SmIr2Ge2 (I4/mmm) was studied in TM (remark: doubtful: the cell isn't fully relaxed), where its mean density of states in a window of roughly ±0.2 eV centred on E<sub>F</sub> equals 1.357 states/eV per atom, its spin polarization near E<sub>F</sub> equals 74.07 % and its maximum spin magnetic moment on a single atom equals 5.307 μB.

Within DFT-PBEsol, ordered Zr<sub>0.5</sub>Ti<sub>0.5</sub>Ni<sub>3</sub> (Cmmm) is found to have a mean density of states in a window of roughly ±0.2 eV centred on E<sub>F</sub> of 0.773 states/eV per atom.

AgIn2NiBiSb (C2) (at 8 GPa) was studied in DFT-r2SCAN, where its mean density of states in a window of roughly ±0.2 eV centred on E<sub>F</sub> equals 0.422 states/eV per atom.

Within OFR2, In<sub>3</sub>MgBa (I-4m2) is found to have a mean density of states in a window of roughly ±0.2 eV centred on E<sub>F</sub> of 0.320 states/eV per atom.

Within HISS, SnAu<sub>2</sub>MgCa (I-4m2) (with the lattice vectors of SrMgAu<sub>2</sub>Sn) is found to have a mean density of states in a window of roughly ±0.2 eV centred on E<sub>F</sub> of 0.414 states/eV per atom.

ordered InTe<sub>0.5</sub>Se<sub>0.5</sub> (P4mm) was studied in DFT-r2SCAN, where its mean density of states in a window of roughly ±0.2 eV centred on E<sub>F</sub> equals 0.410 states/eV per atom, its average v<sub>F</sub> equals 8.783 10⁵ m/s, its orientationally averaged unscreened plasma frequency equals 5.756 eV, its basal-plane Drude plasma energy ħω_p equals 6.312 eV, its c-axis Drude plasma frequency equals 4.440 eV and its orientationally averaged ρλ figure of merit equals 14.29 10⁻¹⁶ Ω m².

Within DFT (LDA), CuW<sub>7</sub> (C2/m) is found to have a mean density of states in a window of roughly ±0.2 eV centred on E<sub>F</sub> of 0.503 states/eV per atom.

Within DFT-PBEsol, W is found to have a mean density of states in a window of roughly ±0.2 eV centred on E<sub>F</sub> of 0.461 states/eV per atom, an average v<sub>F</sub> of 8.213 10⁵ m/s, an orientationally averaged unscreened plasma frequency of 7.790 eV and an orientationally averaged ρλ figure of merit of 7.889 10⁻¹⁶ Ω m². In experiments on W (Im-3m), the plasma energy is 7 eV (infrared surface-wave interferometry). In experiments on W (Im-3m), the product of resistivity and mean free path is 10.1 10⁻¹⁶ Ω m² (film, by Fuchs' model, Fuchs-Sondheimer fit of resistivity against thickness).

Within DFT-r2SCAN, GaV<sub>4</sub>GeC<sub>2</sub> (P-6m2) is found to have a mean density of states in a window of roughly ±0.2 eV centred on E<sub>F</sub> of 0.501 states/eV per atom.

NiFeTiSi<sub>2</sub> (I-4m2) was studied in DFT-HSE06, where its mean density of states in a window of roughly ±0.2 eV centred on E<sub>F</sub> equals 0.388 states/eV per atom, its G<sub>VRH</sub> equals 98.46 GPa, its polycrystalline Young's modulus (Hill) equals 253.0 GPa, its elastic constant C<sub>11</sub> equals 306.0 GPa, its elastic constant C<sub>12</sub> equals 140.0 GPa and its elastic constant C<sub>13</sub> equals 126.8 GPa.

Ir<sub>2</sub>CuRu (Fm-3m) was studied in MS-B86bl, where its mean density of states in a window of roughly ±0.2 eV centred on E<sub>F</sub> equals 1.141 states/eV per atom, its average v<sub>F</sub> equals 2.326 10⁵ m/s, its spin polarization near E<sub>F</sub> equals 12.58 % and its maximum spin magnetic moment on a single atom equals 1.454 μB.

Co<sub>4</sub>PtSc (F-43m) was studied in r2SCAN+rVV10, where its mean density of states in a window of roughly ±0.2 eV centred on E<sub>F</sub> equals 0.954 states/eV per atom, its spin polarization near E<sub>F</sub> equals -72.96 % and its maximum spin magnetic moment on a single atom equals 1.880 μB.